In experiments on Ru (P63/mmc), the volume is 13.55 Å³/atom (diffraction). PBE gives Ru (Fm-3m) an atomic volume of 13.9 Å³/atom.

SevenNet-l3i5 (machine-learned potential) gives C2 Cd1 Mg1 Sc6 (Fm-3m) an atomic volume of 19.2 Å³/atom.

r2SCAN+D3(BJ) gives I on the Se site (site 1 of 3) in Hf1 Pt1 Se3 Te1 (Pm) (I doping level: 8.33%) a unit-cell parameter a of 6.211 Å, a b-axis lattice constant of 3.791 Å, a c of 6.289 Å, a doped-site bond distance d_avg, averaged over the 3 nearest neighbours of 2.826 Å and a relative change in volume per atom of 2.176 %.

r2SCAN+SOC gives neutral Lu on the Al site (12-fold site) in Al6 Lu1 Th1 (P-6m2) (24-atom cell, chemical potentials of the pure elements) (remark: doubtful: it includes the strain energy of another functional's geometry) an energy of formation of 1.07 eV.

PET-OMAD-S (machine-learned potential) gives Ge3 Si1 (P-4m2) an elastic Debye temperature θD of 357.7 K.

PBE+D3(BJ) gives neutral Mo on the Ta site in Mo1 S2 Se2 Ta1 (P3m1) (24-atom simulation cell, -1.5% equibiaxial strain parallel to (0001)) a mean outward relaxation of the nearest neighbours around the defect of -0.028 Å and a maximum host-atom displacement of 0.031 Å.

PBEsol predicts that a neutral Si vacancy (site 4 of 4) in ZrTiSi4 (Amm2) (30-atom cell) has a DOS near EF (about ±0.4 eV) of 0.302 states/eV per atom.

In experiments on RbH (Fm-3m), the formation enthalpy is -52.3 kJ/mol (single crystal, 298 K). PBE predicts that rocksalt RbH (Fm-3m) (remark: doubtful: it includes the strain energy of another functional's geometry) has a ΔHf of -0.16 eV per atom.

As measured, Co1 Pt1 (phase not stated) has a density of 15.74 g/cm³ (annealed, partially ordered). PBEsol gives Co1 Pt1 (P2/m) a unit-cell parameter a of 4.525 Å, a b-axis lattice constant of 2.660 Å, a c of 6.454 Å, a mass density of 16.29 g/cm³, an average nearest-neighbor distance of 2.567 Å and a β angle of the conventional unit cell of 90.75 deg.

MACE-MPA-0 (machine-learned potential) predicts that Al4 As5 Ga1 (Imm2) (remark: without LO-TO splitting) has a highest phonon wavenumber at q = 0 (without LO–TO splitting) of 338 cm⁻¹.

PBE predicts that a neutral Co vacancy in delafossite PdCoO2 (R-3m) (28-atom cell, chemical potentials of the pure elements) has an energy of formation of 2.94 eV.

revPBE predicts that In3 La1 (111) (Pm-3m) (thickness t = 5.4 Å) has an E_vac − EF of 3.26 eV.